Compound; Space group; System; experimental value; Method; Remark; Atomic volume [Å3/atom]
HgMg7S6Se2; P3m1; -; -; r²SCAN; -; 23.9
ordered In2Se0.5S0.5; R-3m, No. 166; at 1 GPa; -; HSE; -; 25.9
MnSe; Cmcm, No. 63; -; MnSe (P63mc): volume = 24.70 Å³/atom (diffraction); PET-OMat-S (machine-learned potential); not the ground state; 19.1
AuRhGeS4; Imma, No. 74; -; -; PET-OMat-S (machine-learned potential); -; 19.0
W2B; I4/mcm, No. 140; -2.25% uniaxial strain along [001]; unstrained W2B (I4/mcm): volume = 12.26 Å³/atom (diffraction); MACE-MPA-0 (machine-learned potential); -; 12.2
CoPt2Cu2; P-3m1, No. 164; -2.4% uniaxial strain along [0001]; -; r²SCAN; -; 13.1
Pd10InHgSe2; I4/mmm, No. 139; -; -; PET-MAD-S 1.6 (machine-learned potential); -; 16.6
MoReS2Te2; Imm2, No. 44; -0.8% biaxial strain in the (001) plane; -; SevenNet-0 (machine-learned potential); -; 22.8
stannite Cu2HgGeS4; I-42m, No. 121; +2% biaxial strain in the (100) plane; unstrained Cu2HgGeS4 (I-42m): volume = 19.84 Å³/atom (diffraction); HSE; -; 20.5
NiAg2Cu4; R3m, No. 160; at 15 GPa; -; PET-OMat-S (machine-learned potential); -; 12.3
BaSiO3; R-3m, No. 166; +1.5% biaxial strain in the (0001) plane; -; HSE; -; 12.1
Mn3Se4; Fd-3m; -; -; GGA-PBEsol; -; 19.8
Ga4NPAs2; Pmm2; -; -; r²SCAN; -; 18.9
C3H3IN2O3; P21/m, No. 11; -; -; rVV10; -; 12.7
C18H15IF3NO; P1, No. 1; -; -; LDA; -; 9.8
C6H6In2F2O4; P-1, No. 2; at 1 GPa; -; rVV10; -; 10.5
As3TeS2; P-3m1, No. 164; -; -; r²SCAN+D3(BJ); -; 22.8
Cs2AgCl; Cmcm, No. 63; -; -; GGA-PBEsol; -; 42.3
FeCN2; P63/mmc; -; volume = 10.87 Å³/atom (293 K, diffraction); mBEEF; not the ground state; 10.6
C12H18Cd2Cl4N6S2; P-1, No. 2; -; volume = 12.17 Å³/atom (150 K, diffraction); LDA; -; 11.0
ordered Hf0.25Ti0.75Si; Pmmm, No. 47; -2% uniaxial strain along [100]; -; r²SCAN; -; 15.1
RbIn2TiCl6; R3; -; -; GGA-PBEsol; -; 30.4
Hf3Zr3PdSb2; P-62m, No. 189; +3% biaxial strain in the (0001) plane; -; OFR2; -; 21.8
RbBaRhF6; F-43m, No. 216; -; -; GGA-PBEsol; -; 15.4
Sb2InSn; P4/mmm, No. 123; -; -; r²SCAN; -; 28.5
TiFe2In; P4/mmm, No. 123; -; -; SevenNet-0 (machine-learned potential); doubtful: it relaxed to a cell whose proportions differ from the given one's by over 8%; 14.5
PtPdNiGa; Pmmm, No. 47; -; -; LDA; -; 13.1
Nb2Ru3IrCo2; Pmm2; at 15 GPa; -; GGA-PBEsol; -; 12.9
La2NiPtO6; C2/m, No. 12; spins parallel; -; WC; -; 12.1
Co5Pt4Ni; P3m1, No. 156; -; -; GGA-PBEsol; -; 12.6
ScTaZn4; P63mc; -; -; HISS; -; 15.7
Cu2CdTiSe4; Fmm2, No. 42; -; -; GGA-PBEsol; -; 22.7